{"compound": "TiBr2", "space_group": "P-3m1", "method": "optB86b-vdW", "m_spin(Ti) [μB]": 1.27}
{"compound": "ScAlO3 perovskite", "space_group": "Pnma", "method": "PBEsol", "ΔH_f [eV atom⁻¹]": -3.36}
{"compound": "rock-salt europium monoxide", "method": "r²SCAN", "magnetic moment per atom [Bohr magnetons per atom]": 3.48, "experiment": "saturation moment per atom 3.5 μB (rock salt, low-temperature limit)"}
{"compound": "scheelite-type calcium molybdate", "method": "vdW-DF3-opt2", "ΔH_f [eV atom⁻¹]": -2.74, "experiment": "formation enthalpy -1546 kJ/mol (298 K, Kubaschewski's thermochemical tables)"}
{"compound": "chalcopyrite cadmium tin arsenide", "method": "r2SCAN+rVV10", "longitudinal acoustic velocity (v_L) [km s⁻¹]": 4.02, "transverse speed of sound [km s⁻¹]": 2.12, "θ_D [K]": 230, "experiment": "transverse speed of sound 2.06 km/s, Debye temperature 223 K (from elastic constants)"}
{"compound": "ilmenite (iron(II) titanate)", "method": "HSE06", "volume [Å^3/atom]": 10.5, "experiment": "volume 10.53 Å³/atom (diffraction)"}
{"compound": "calcium zinc oxysulfide", "space_group": "P63mc", "method": "revPBE", "unit-cell parameter a [Å]": 3.808, "c [Å]": 11.627, "experiment": "a = 3.757, c = 11.404 Å"}
{"compound": "CdCl2-type cobalt chloride", "space_group": "R-3m", "system": "using the Hubbard-U-corrected r2SCAN-rVV10 structure", "method": "LC-ωPBE", "computed bandgap energy [eV]": 9.53, "experiment": "optical gap 3.35 eV (single crystal, charge-transfer absorption edge)"}
{"compound": "demicheleite-(Br) (BiSBr)", "space_group": "Pnma", "method": "HSEsol", "volume [Å^3/atom]": 27.1, "experiment": "volume 26.00 Å³/atom (diffraction)"}
{"compound": "CoPt3", "space_group": "Pm-3m", "method": "MS2", "magnetic moment per atom [Bohr magnetons per atom]": 0.68, "experiment": "saturation moment per atom 0.7 μB"}
{"compound": "perovskite strontium germanate", "method": "B3LYP", "bulk modulus K [GPa]": 178, "experiment": "bulk modulus 203 GPa (powder, synchrotron X-ray diffraction at 22-55 GPa)"}
{"compound": "Ba2GdInTe5", "space_group": "Cmc21", "system": "geometry from r2SCAN plus rVV10 nonlocal correlation", "method": "r2SCANh", "computed bandgap energy [eV]": 1.52}